YZr2N3 (I4/mmm, tetragonal), -1% equibiaxial strain in (001); DFT-r2SCAN (remark: without LO-TO splitting); highest optical phonon frequency at Γ 501 cm-1
BBr3 (boron tribromide) (P63/m, hexagonal), under 4 GPa pressure; HSE06+D3 (remark: without LO-TO splitting); highest optical phonon frequency at Γ 830 cm-1
Ti2VSi2Ge (Cmmm, orthorhombic); PET-MAD-S 1.6 (machine-learned potential) (remark: without LO-TO splitting); highest optical phonon frequency at Γ 371 cm-1
ZnSiSO2 (Pmc21, orthorhombic), under 4 GPa pressure; rVV10 (remark: without LO-TO splitting); highest optical phonon frequency at Γ 747 cm-1
BeZn2CdSe4 (P-42m, tetragonal); MACE-MPA-0 (machine-learned potential) (remark: without LO-TO splitting); highest optical phonon frequency at Γ 420 cm-1
NaLiS (P4/nmm, tetragonal); DFT-PBEsol (remark: without LO-TO splitting); highest optical phonon frequency at Γ 445 cm-1
Sc2CS (I-42d, tetragonal); DFT-PBEsol (remark: without LO-TO splitting); highest optical phonon frequency at Γ 624 cm-1
SbNS2Cl6 (Immm, orthorhombic); HSE06+D3 (remark: without LO-TO splitting); highest optical phonon frequency at Γ 1581 cm-1
Zr2Si (I4/mcm), -0.8% biaxial strain in the (001) plane; DFT-r2SCAN (remark: without LO-TO splitting); highest optical phonon frequency at Γ 347 cm-1
CsVCl6 (C2/m, monoclinic); DFT-PBEsol (remark: without LO-TO splitting); highest optical phonon frequency at Γ 343 cm-1
MnS2 (R-3m), +3.6% biaxial strain in the (0001) plane; rVV10 (remark: without LO-TO splitting); highest optical phonon frequency at Γ 316 cm-1; vs observed: unstrained MnS2 (pyrite, Pa-3): highest zone-centre phonon = 480 cm⁻¹ (powder, Raman scattering in diamond anvil cell)
SnSe2 (R-3m); vdW-DF3-opt1 (remark: without LO-TO splitting); highest optical phonon frequency at Γ 241 cm-1